Simulation summary

Formula; Space group; System; measured; Functional; Volume [Å³ per atom]
WOCl3; P-421m; -; -; r2SCAN+U+rVV10; 22.2
TiSr2LiN3; P4/nmm; -; -; r2SCAN meta-GGA; 14.6
MnS2; P21/c; -; MnS2 (Pa-3): volume 18.76 Å³/atom (diffraction); DFT (PBE); 13.7
TiErGe; P4/nmm; -; volume 20.07 Å³/atom (diffraction); DFT (PBE); 20.6
PdOs4Re3; P-6m2; non-spin-polarized; -; r2SCAN meta-GGA; 14.3
BiCs; P21/c; -; -; DFT (PBE); 53.1
CuSrNa2F7; Cmmm; -; -; r2SCAN meta-GGA; 13.5
Tb2O3; P63/mmc; -; Tb2O3 (C2/m): volume 14.19 Å³/atom (diffraction); r2SCAN meta-GGA; 14.1
Al8Fe4Mg; I4/mmm; -; -; r2SCAN meta-GGA; 14.3
TaNbCo4In2; P4/mmm; -; -; r2SCAN meta-GGA; 14.9
IrNi3O6; R3; -; -; r2SCAN+U; 10.0
Ir5Ce2B2; R-3m; -; volume 15.16 Å³/atom (diffraction); DFT (PBE); 15.4
NbBa2TlO6; C2/m; -; -; HSE06 hybrid DFT; 14.8
LiMgFeF6; P312; -; -; r2SCAN+U; 10.4
W5Ta4Na2H11; I4mm; -; -; r2SCAN meta-GGA; 10.5
ordered K0.5Li0.5F; P4/mmm; -; -; r2SCAN meta-GGA; 14.0